[r²SCAN+rVV10] CsNa₃P₄O₁₂·4H₂O (Imm2): mean atomic volume = 11.8 Å3/atom [experiment: volume = 12.39 Å³/atom (diffraction)]